First-principles data

Task: estimate the GW (G₀W₀@PBE) result for C4H6Cl10Si4 (space group P-1).
Answer: theoretical minimum direct energy gap 7.602 eV

Q: What does HSE06 hybrid DFT give for cobalt phosphoselenide (CoPSe) (space group P21/c) (under 12 GPa)?
A: The theoretical minimum direct energy gap is 1.568 eV.

Task: estimate the HSE06+D3 result for Se1 Te1 (space group P1) (+1% strain along [100], no Poisson relaxation) (remark: doubtful: the step to a band edge, which was taken from another method's bands, may not hold here).
Answer: theoretical minimum direct energy gap 1.578 eV
Experiment gives unstrained Se0.5Te0.5 (alloy, P3121) an optical gap of 0.75 eV (approximate, nominal composition, optical absorption).

Q: What does HISS give for N2 S1 Ti2 (space group Cmc21) (-1% strain applied along the [001] axis)?
A: The theoretical minimum direct energy gap is 2.554 eV.

Task: estimate the SOGGA result for alpha-PbO2-type tin(IV) oxide.
Answer: theoretical minimum direct energy gap 1.270 eV
In experiments on SnO2 (Pbcn), the band gap is 3.74 eV (film, optical transmission).

Q: What does N12 give for wurtzite zinc telluride (space group P63mc) (-0.8% biaxial strain parallel to (10-10))?
A: The theoretical minimum direct energy gap is 1.363 eV.
Experiment gives ZnTe (P63mc) a band gap of 2.3 eV (nanostructure, micro-photoluminescence of single nanowires at room temperature).

Q: What does DFT-LDA give for Ba1 N2 Zr1 (space group I-42d)?
A: The theoretical minimum direct energy gap is 2.089 eV.
When Ba1 N2 Zr1 (P4/nmm) is measured, the smallest direct gap is 1.99 eV (298 K, diffuse reflectance).

Task: estimate the DFT (PBEsol) result for Au2 Br1 Cl1 I4 (space group Pm).
Answer: theoretical minimum direct energy gap 0.923 eV

Task: estimate the GFN1-xTB (tight binding) result for Cd1 Cu2 I4 (space group I-42m).
Answer: theoretical minimum direct energy gap 2.564 eV

Task: estimate the HSE06 hybrid DFT result for O5 Pb2 Sc2 (space group P4/mmm) (cell parameters taken from Ba2Sc2O5).
Answer: theoretical minimum direct energy gap 1.833 eV and harmonic average of the effective mass of holes over crystal directions 0.787 m0

Task: estimate the MN12-SX result for selenium(VI) oxide (SeO3) (space group Ama2).
Answer: theoretical minimum direct energy gap 4.709 eV

Task: estimate the MS1 result for C6H6BFO2 (space group P21/c) (+2% biaxial strain parallel to (010)).
Answer: theoretical minimum direct energy gap 4.190 eV